## MoBi₂₃Se₃₀S₆ (space group Cm)
r²SCAN+rVV10 results
volume: 29 Å³/atom

## LaAs₂ (lanthanum diarsenide) (space group P2₁/c)
r²SCAN+rVV10 results
volume: 25 Å³/atom
experimental value: LaAs2 (Cc): volume 24.90 Å³/atom (295 K, diffraction)

## RuOs₃ intermetallic (space group P6₃/mmc)
revTPSS results
volume: 14 Å³/atom

## indium protactinium nitride InPaN₂ (space group R3m)
r2SCAN meta-GGA results
volume: 20 Å³/atom

## Ca7SnNb8F48 (space group Cm)
r2SCAN meta-GGA results
volume: 19 Å³/atom

## NbSb₂ (niobium diantimonide) (space group C2/m)
r2SCAN meta-GGA results
volume: 23 Å³/atom
experimental value: volume 22.25 Å³/atom (130 K, diffraction)

## ZnGaSbTe (space group Pmm2)
r²SCAN+rVV10 results
volume: 28 Å³/atom

## Ir4Zn (space group I4/m)
r2SCAN meta-GGA results
volume: 14 Å³/atom

## cesium nickel platinum arsenide Cs₄NiPtAs₄ (space group C2/m)
r2SCAN meta-GGA results
volume: 33 Å³/atom

## lithium zinc titanium oxide Li₂ZnTi₃O₈ (space group P2₁3)
GGA-PBEsol results
volume: 10 Å³/atom

## As₄S₃ (tetraarsenic trisulfide) (space group R3m)
r²SCAN+rVV10 results
volume: 26 Å³/atom
experimental value: As4S3 (Pnma): volume 26.28 Å³/atom (diffraction)

## Cu2Al2Se3S (space group C2)
HSE06 hybrid DFT results
volume: 21 Å³/atom

## TaMo2N4 (space group P-3m1)
r2SCAN meta-GGA results
volume: 11 Å³/atom

## NbTi₄ZrRbSi₁₀As₂ (space group Imm2)
r2SCAN meta-GGA results
volume: 17 Å³/atom

## Ru2O5 (space group P42/mnm)
r2SCAN meta-GGA results
volume: 13 Å³/atom

## Ta₅La₄PbCs₃O₂₁ (space group P1)
r2SCAN meta-GGA results
volume: 18 Å³/atom